DFT results

Q: What does r²SCAN give for C14 Os₂Y (under biaxial strain of -4.5% in the (0001) plane)?
A: The V/N is 17.0 A^3/atom.

Task: estimate the PBE+D3(BJ) result for Bi₄SSeTe₄ in No. 12 (at p = 2 GPa).
Answer: V/N 29.8 A^3/atom

Q: What does SevenNet-l3i5 (machine-learned potential) give for AgAl₄CoNi₂ in No. 47 (remark: doubtful: it relaxed to a cell whose proportions differ from the given one's by over 8%)?
A: The V/N is 13.1 A^3/atom.

Q: What does GGA-PBEsol give for BiHf₂NaO₆ in No. 146?
A: The V/N is 13.3 A^3/atom.

Q: What does GGA-PBE give for GeMnSb₂Se₄Te in No. 8?
A: The V/N is 27.1 A^3/atom.

Measurements on NiZr (Cmcm) find a volume of 16.65 Å³/atom (diffraction).
Q: What does GGA-PBEsol give for B33 NiZr in No. 63?
A: The V/N is 16.2 A^3/atom.

Task: estimate the GGA-PBEsol result for Sn2SSe in R-3m.
Answer: V/N 25.0 A^3/atom

Q: What does SevenNet-l3i5 (machine-learned potential) give for In2GaAlSe6 in P-6m2?
A: The V/N is 25.6 A^3/atom.

Q: What does GGA-PBEsol give for AgBeLiS₂ in No. 119?
A: The V/N is 14.9 A^3/atom.

In the lab, OSm (Fm-3m) at ambient pressure shows a volume of 15.52 Å³/atom (diffraction).
Q: What does GGA-PBE give for rock-salt OSm (at p = 12 GPa)?
A: The V/N is 14.5 A^3/atom.

Q: What does GFN1-xTB (tight binding) give for MoSSe in No. 187 (-0.5% axial strain in the [0001] direction) (remark: doubtful: it relaxed to a cell whose proportions differ from the given one's by over 8%)?
A: The V/N is 18.9 A^3/atom.

Q: What does GGA-PBE give for AgAs₂BaRh in No. 119?
A: The V/N is 23.0 A^3/atom.

Q: What does PET-OMat-S (machine-learned potential) give for B8NAs4Sb3 in P3m1?
A: The V/N is 14.8 A^3/atom.

Task: estimate the GGA-PBEsol result for Zn2SeTe in R-3m.
Answer: V/N 20.5 A^3/atom

Measurements on unstrained FeN (F-43m) find a volume of 9.99 Å³/atom (diffraction).
Q: What does GGA-PBEsol give for zinc-blende FeN in No. 216 (under biaxial strain of -2.4% in the (001) plane)?
A: The V/N is 9.1 A^3/atom.

Q: What does PET-MAD-S 1.6 (machine-learned potential) give for AlGa₂PSb₂ in No. 156 (under biaxial strain of +2.25% in the (0001) plane)?
A: The V/N is 27.1 A^3/atom.

Task: estimate the GGA-PBEsol result for Mo₅N₆Zr in No. 12.
Answer: V/N 10.1 A^3/atom

Task: estimate the PET-OMat-S (machine-learned potential) result for Hf₂KSe₆Y in No. 38.
Answer: V/N 29.0 A^3/atom

Task: estimate the revTPSS result for AuLiZn₂ in No. 225.
Answer: V/N 13.9 A^3/atom

Task: estimate the GGA-PBEsol result for Ag₉BiInSn in No. 38 (-0.75% axial strain in the [100] direction).
Answer: V/N 18.5 A^3/atom

Q: What does SevenNet-l3i5 (machine-learned potential) give for Ba₃CdF₈ in No. 6 (-1.2% axial strain in the [100] direction)?
A: The V/N is 17.5 A^3/atom.

In experiments on unstrained GaN (P63mc), the volume is 11.52 Å³/atom (diffraction).
Q: What does GGA-PBE give for zinc-blende GaN in F-43m (+0.75% uniaxial strain along [001])?
A: The V/N is 11.8 A^3/atom.

Task: estimate the SevenNet-l3i5 (machine-learned potential) result for VMn3N in Pm-3m.
Answer: V/N 10.2 A^3/atom

Task: estimate the GGA-PBEsol result for Ba2SrTi3O9 in Cmmm (-1.6% uniaxial strain along [100]).
Answer: V/N 12.3 A^3/atom